Simulation summary

w-InN
functional: LDA
elastic constant C44: 49.10 GPa
Poisson's ratio (Hill average): 0.329
Vickers hardness (empirical estimate): 8.447 GPa
longitudinal speed of sound in a polycrystal: 5.591 km/s
transverse speed of sound in a polycrystal: 2.826 km/s
elastic Debye temperature: 380.2 K
lab value: Vickers hardness 11.2 GPa, Debye temperature 660 K (calorimetric, fit over narrow temperature range, heat capacity Debye fit); InN (P63mc): C44 55 GPa (film, grazing-incidence inelastic x-ray scattering)

ScCu3Se3 (R-3, #148), under 5 GPa pressure
functional: vdW-DF
theoretical smallest direct gap: 0.946 eV

HfTlAlBi2 (P-4m2, #115)
functional: PBE
density of states within about 0.2 eV of the Fermi level: 0.731 states/eV per atom

WOSe (P-6m2)
functional: rev-vdW-DF2
lowest optical phonon at the zone centre (negative if imaginary): 16.61 cm⁻¹

CeNi5 (P6/mmm, #191), at 12 GPa, initial structure Cccm
functional: MACE-MPA-0 (machine-learned potential)
enthalpy relative to the P6/mmm structure: 0.000 meV/atom

Cs2LiInCl6 (R-3m, #166), biaxial ε∥ = -1.6%, (0001) plane
functional: PBEsol
volume: 27 Å³ per atom
lab value: unstrained Cs2LiInCl6 (R-3m): volume 28.02 Å³/atom (diffraction)

RuRhCo2Al4 (Pmm2, #25)
functional: PET-OMat-S (machine-learned potential)
shear modulus (Hill average): 109.5 GPa
Young's modulus (Hill average): 273.9 GPa

CSi3O8 (C2, #5)
functional: PBE
remark: doubtful: it includes the strain energy of another functional's geometry
formation energy: -2.2 eV per atom